DFT results

PET-OMat-S (machine-learned potential) run on iron oxide (Fe3O4) (space group F-43m) finished: mean atomic volume = 11.2 Å3/atom [measured: volume 10.56 Å³/atom (diffraction)]